Task: estimate the DFT-r2SCAN result for yttrium replacing strontium in SrCa₂Cu₂ intermetallic [P4/mbm] (1 in 6).
Answer: lattice constant a 7.819 Å, lattice constant c 4.480 Å, mean distance from the doped site to its 4 nearest neighbours 3.032 Å and change in volume per atom -2.052 %

Task: estimate the DFT-PBEsol result for GeSi₃VW [Amm2].
Answer: lattice constant a 4.508 Å, lattice constant b 4.524 Å, lattice constant c 7.891 Å, density 8.083 g/cm³, mean distance to the nearest neighbour 2.591 Å and shortest distance between two atoms 2.581 Å

Task: estimate the DFT-r2SCAN result for Sc₂SeTe [R3̄m].
Answer: lattice constant a 4.001 Å, lattice constant c 19.78 Å, density 5.387 g/cm³, mean distance to the nearest neighbour 2.769 Å and shortest distance between two atoms 2.693 Å

Task: estimate the DFT-r2SCAN result for the yttrium scandium nitride YSc₄N₅ [C2/m].
Answer: lattice constant a 10.77 Å, lattice constant b 3.246 Å, lattice constant c 7.967 Å, density 4.639 g/cm³, mean distance to the nearest neighbour 2.236 Å and β of the conventional cell 119.5 °

Task: estimate the r²SCAN+D3(BJ) result for phosphorus replacing sulfur in silver gold sulfide AgAuS [P2₁/m] (1 in 12).
Answer: lattice constant a 4.038 Å, lattice constant b 6.159 Å, lattice constant c 5.795 Å, mean distance from the doped site to its 4 nearest neighbours 2.410 Å and change in volume per atom -1.982 %

Q: What does rev-vdW-DF2 give for GeI₂La₂ [R3̄m]?
A: The lattice constant a is 4.455 Å, the lattice constant c is 32.37 Å, the density is 5.411 g/cm³, the mean distance to the nearest neighbour is 3.160 Å and the mean spacing of the layers is 10.79 Å.
Measurements on it find a = 4.465, c = 32.591 Å (3-layer polytype, diffraction).

Q: What does DFT-r2SCAN give for tellurium replacing selenium (site 2 of 2) in rubidium selenide RbSe [P31m] (1 in 18)?
A: The lattice constant a is 9.383 Å, the lattice constant c is 6.279 Å, the mean distance from the doped site to its nearest neighbour is 2.604 Å and the change in volume per atom is 1.250 %.

Q: What does DFT-r2SCAN give for arsenic replacing sulfur in Cu₃S₄Sb [P4̄3m] (12.5% As)?
A: The lattice constant a is 5.395 Å, the mean distance from the doped site to its 4 nearest neighbours is 2.406 Å and the change in volume per atom is 1.316 %.

Q: What does DFT-r2SCAN give for Pd?
A: The lattice constant a is 3.908 Å.
Experiment gives Pd (Fm-3m) a = 3.888 Å (face-centred cubic, 300 K, x-ray diffraction).

Q: What does DFT-r2SCAN give for the scandium telluride ScTe [P6₃/mmc]?
A: The lattice constant a is 4.130 Å and the lattice constant c is 13.76 Å.
Measurements on ScTe (P63/mmc) find a = 4.097, c = 13.602 Å (293 K, diffraction).

Task: estimate the DFT-r2SCAN result for phosphorus replacing antimony (next to 3 Ga and 1 In) in indium gallium antimonide InGa₅Sb₆ [P2] (1 in 12).
Answer: lattice constant a 6.154 Å, lattice constant b 6.158 Å, lattice constant c 9.689 Å, mean distance from the doped site to its 4 nearest neighbours 2.480 Å and change in volume per atom -2.746 %

Q: What does rev-vdW-DF2 give for Ce2GeCl2 [P-3m1]?
A: The lattice constant a is 4.215 Å, the lattice constant c is 9.055 Å, the density is 5.052 g/cm³, the mean distance to the nearest neighbour is 2.898 Å and the mean distance from Cl to its 3 nearest neighbours is 2.882 Å.

Task: estimate the r²SCAN+rVV10 result for AlGe₂O₆Ta [R3].
Answer: lattice constant a 4.955 Å, lattice constant c 19.40 Å, density 5.424 g/cm³, mean distance to the nearest neighbour 1.925 Å and mean spacing of the layers 6.467 Å

Q: What does r²SCAN+rVV10 give for bismuth replacing selenium (site 3 of 3) in MoSe₃Te₅W₃ [Cm] (1 in 6)?
A: The lattice constant a is 28.85 Å, the lattice constant b is 3.463 Å, the lattice constant c is 5.958 Å, the mean distance from the doped site to its 3 nearest neighbours is 2.870 Å and the change in volume per atom is 1.290 %.

Task: estimate the DFT-HSE06 result for antifluorite CMg₂.
Answer: lattice constant a 5.414 Å, density 2.537 g/cm³, mean distance to the nearest neighbour 2.344 Å and shortest distance between two atoms 2.344 Å
Experiment gives it a density of 2.503 g/cm³ (cubic).

Task: estimate the DFT-r2SCAN result for tin replacing bismuth (8-fold site) in BaCaZnBi₂ intermetallic [Cmc2₁] (1 in 12).
Answer: lattice constant a 4.747 Å, lattice constant b 18.63 Å, lattice constant c 7.519 Å, mean distance from the doped site to its 8 nearest neighbours 3.176 Å and change in volume per atom -0.414 %